According to PET-MAD-S 1.6 (machine-learned potential), CuMo7 (space group P4/mmm) has a volume of 15.2 Å3/atom. According to DFT (PBEsol), TiMo3V2N6 (space group P3m1) has a volume of 9.3 Å3/atom. According to DFT (PBEsol), ScAl3N4 (space group R3m) (-0.75% biaxial strain in the (11-20) plane) has a volume of 11.3 Å3/atom. At the rev-vdW-DF2 level, SnTe2 (space group P21/c) shows a volume of 35.4 Å3/atom. At the DFT (PBEsol) level, Sr2Fe2OSe2F2 (space group I4/mmm) (moments aligned ferromagnetically) shows a volume of 16.6 Å3/atom. According to SevenNet-0 (machine-learned potential), La2Mo2C3 (space group C2/m) (+1.5% (100) biaxial strain) has a volume of 16.7 Å3/atom. According to PET-OMat-S (machine-learned potential), Mn2Co4AlGe (space group P4/mmm) has a volume of 11.6 Å3/atom. According to DFT-LDA, ordered IrIn0.2Al0.8 (space group P4/mmm) has a volume of 13.8 Å3/atom. According to MACE-MPA-0 (machine-learned potential), Hf6CrSn2 (space group P-62m) (+1.2% (10-10) biaxial strain) has a volume of 21.1 Å3/atom. At the DFT (PBEsol) level, HfPd9Ga2 (space group P4/mmm) shows a volume of 14.8 Å3/atom. According to r2SCAN meta-GGA, Ti5Ga6 (space group Cmmm) has a volume of 15.8 Å3/atom. At the DFT (PBEsol) level, V3Ir2 (space group P4/mmm) shows a volume of 13.4 Å3/atom. At the HSE06 hybrid DFT level, TaWNb2Si4P4 (space group I4mm) shows a volume of 14.7 Å3/atom. At the DFT (PBEsol) level, WCrSe6 (space group P4/nmm) shows a volume of 30.8 Å3/atom. According to HSE06 hybrid DFT, La2Au6Si (space group P-3m1) has a volume of 21.4 Å3/atom. According to WC, Hf3NbN (space group Pm-3m) has a volume of 17.3 Å3/atom. According to DFT (PBEsol), ordered Zn0.75Hg0.25S0.75Te0.125Se0.125 (space group Imm2) (+1.6% (001) biaxial strain) has a volume of 22.3 Å3/atom. According to DFT (PBEsol), NaGaTe2 (space group P-4m2) (+1% (001) biaxial strain) has a volume of 34.1 Å3/atom. According to EAM (force field), Fe8Co (space group I4/mmm) has a volume of 11.7 Å3/atom. At the PET-MAD-S 1.6 (machine-learned potential) level, Sc2ZnSb4 (space group P-4m2) shows a volume of 24.1 Å3/atom. According to DFT (PBEsol), CrFe3 (space group Pm-3m) (remark: doubtful) has a volume of 10.4 Å3/atom. At the HSE06 hybrid DFT level, GePtO4 (space group I41md) shows a volume of 10.0 Å3/atom. At the Tersoff (force field) level, ordered Ge0.4Si0.6 (space group Imma) (+1% (010) biaxial strain) shows a volume of 21.3 Å3/atom. According to PET-OMat-S (machine-learned potential), ordered MgBe2Se1.5Te1.5 (space group P3m1) has a volume of 23.3 Å3/atom. According to mBEEF, Ca2ZnO3 (space group P-3m1) has a volume of 12.7 Å3/atom. According to GAM, ordered AuCd0.5Zn0.5 (space group P4/mmm) has a volume of 18.5 Å3/atom. Experiment gives S (Fddd) a volume of 25.76 Å³/atom (298 K, diffraction). At the MACE-MPA-0+D3(BJ) (machine-learned potential) level, S (space group P3221) shows a volume of 25.7 Å3/atom. At the r2SCAN meta-GGA level, ordered Sn0.25Ge0.75Se0.75Te0.25 (space group Amm2) (-1% (100) biaxial strain) shows a volume of 24.8 Å3/atom. Experimentally, UIrGa5 (P4/mmm) has a volume of 17.96 Å³/atom (diffraction). At the r2SCAN meta-GGA level, UIrGa5 (space group P4/mmm) shows a volume of 17.7 Å3/atom. According to r2SCAN+D3(BJ), NbMo2Se4Te2 (space group P-6m2) (+0.8% uniaxial strain along [11-20]) has a volume of 23.1 Å3/atom. At the MACE-MPA-0 (machine-learned potential) level, BaFeRhO6 (space group P312) (at 3 GPa) shows a volume of 14.7 Å3/atom. According to WC, Pb2CdSnS4 (space group P4mm) (+0.5% biaxial strain in the (001) plane) has a volume of 24.2 Å3/atom.